Computed values

formula, symmetry, system, theory, cell volume per atom [Å³ per atom], experiment
KGeAsBr2, P-6m2, at 1.5 GPa, revPBE, 32.9, -
FeCo2Ni, P4/mmm, -0.5% (100) biaxial strain, DFT-PBEsol, 10.5, -
MnFeCO4, Pnma, -, PBE+U, 11.5, -
Bi4Se3Te3, Pm, -, PET-OMAD-S (machine-learned potential), 30.8, -
cubic CsSnI3, Pm-3m, -, PET-MAD-S 1.6 (machine-learned potential), 48.2, "CsSnI3 (Pnma): volume 43.59 Å³/atom (300 K, diffraction)"
Hf2MoN3, Immm, -, DFT-PBE, 11.2, -
2H-WSe2, -, +1% (0001) biaxial strain, GFN1-xTB (tight binding), 19.2, unstrained WSe2 (P63/mmc): volume 20.26 Å³/atom (diffraction)
tetragonal BiOCl, P4/nmm, -, DFT (LDA), 17.7, "volume 18.49 Å³/atom (293 K, diffraction)"
AuCu2I3, P3m1, -, PET-OMAD-S (machine-learned potential), 28.3, -
In3GaO6, R32, R32 order with 50% unlike pairs, DFT-PBE, 12.4, -
Cd2SSe, R3m, +2% (0001) biaxial strain, DFT-PBEsol, 26.8, -
WS2, P-3m1, -, GFN1-xTB (tight binding), 16.3, WS2 (R3m): volume 17.74 Å³/atom (diffraction)